DFT results

## Mg₃Cu₂Be in Fd3̄m, (211) facet
DFT (r2SCAN) results
surface energy: 1.29 J/m2

## NaCuO2 in P21/c, (121) surface
r2SCAN+U+rVV10 results
surface energy: 1.09 J/m2

## MgNb₈C₆As₄ in P2/m
DFT (r2SCAN) results
shear modulus: 63 GPa
Young's modulus: 166 GPa

## ThNi₃ in R3̄m, (011̄5) facet, no spin
r2SCAN+rVV10 results
surface energy: 1.93 J/m2

## CsRbBa₃PtHfTa₂O₁₃ in Cmcm
r2SCAN+rVV10 results
bulk modulus: 112 GPa

## Y₈P₃S₄ in C2/m, neutral sulfur vacancy defect (v_S), S-rich
DFT (r2SCAN) results
defect formation energy: 4.85 eV

## Pt₂AgAu₃ in Cmcm
r2SCAN+D4 results
net moment: 0.00 μB/atom

## Cs2CuP in Cmcm
r2SCAN+rVV10 results
bulk modulus: 23 GPa

## La₄RuW₅O₂₄ in P1
hybrid DFT (HSE06) results
remark: the magnetic order is undecided
largest atomic moment: 0.80 μB
magnetisation: 0.05 T
lead of parallel spins over the best other order: 0.0 meV per magnetic atom

## DyICl₂ in C2/m
r2SCAN+rVV10 results
shear modulus: 6 GPa
Young's modulus: 16 GPa

## BaSc4Zr2GeC4 in P21/m
DFT (r2SCAN) results
remark: the magnetic order is undecided
net moment: 0.09 μB/atom

## Cu₂Al₂Te₃S in C2, (101) facet
r2SCAN+rVV10 results
surface energy: 0.55 J/m2

## La₁₂GaSn₂VO₂₄ in R3̄
DFT (r2SCAN) results
density: 5.91 g/cm³
energy above competing phases: 137 meV/atom
cohesive energy: 6.43 eV/atom

## Ta₁₄HgGa₃SnC₁₀ in P3m1
DFT (r2SCAN) results
mean surface energy of the equilibrium shape: 1.02 J/m²
share of the equilibrium shape on its main form of face: 68 %
flatness of the equilibrium shape: 3.8
elongation of the equilibrium shape: 1
sphericity of the equilibrium shape: 0.66
formation energy of a 5 nm particle: -0.439 eV per atom

## TmCuZn₂O₄ in P3̄m1, (112̄1) facet
DFT (r2SCAN) results
surface energy: 1.20 J/m2

## HfGe₇O₁₆ in P2
hybrid DFT (HSE06) results
density: 3.87 g/cm³
energy above competing phases: 67 meV/atom

## Cu₃Ga₂Al₂ in P4/mmm
DFT (r2SCAN) results
calculated band gap: 0.00 eV

## Rb2GeBr4 in Pnma, (001) surface
DFT (r2SCAN) results
ionization energy: 5.32 eV

## Sr₇Cu₁₆PdO₂₄ in Pmm2
r2SCAN+U results
density: 5.48 g/cm³

## BaIn₂O₄ in Pnma
DFT (r2SCAN) results
bulk modulus: 139 GPa

## Y₂AcS₄ in Cmcm
DFT (PBEsol) results
density: 5.31 g/cm³
energy above competing phases: 11 meV/atom
states at Fermi level: 0.28 per eV per atom

## MgW2CN2 in P63/mmc, (0001) surface
DFT (r2SCAN) results
work function: 3.08 eV

## K₉Sc₆Sb₇Se₂₄ in C2/m
r2SCAN+rVV10 results
energy of formation: -1.24 eV/atom

## AgI in Pnma
HSE06+D3 results
volume: 28.7 Å³/atom
measured: AgI (P6mm): volume = 34.45 Å³/atom (diffraction)